tetragonal ZnInAlS₄ (I4̄, #82), ε_biax = +1.5% in the (100) plane by r²SCAN → volume per atom 23 Å3/atom
rhombohedral In₇P₅As₂ (R3m, #160) by r²SCAN → volume per atom 27 Å3/atom
cubic CdO (Fm3̄m, #225), ε_biax = -0.75% in the (110) plane by GGA-PBEsol → volume per atom 13 Å3/atom [lab value: unstrained CdO (Fm-3m): volume 12.95 Å³/atom (diffraction)]
cubic K₃SbTe₄ (I4̄3m, #217) by DFT-LDA → volume per atom 34 Å3/atom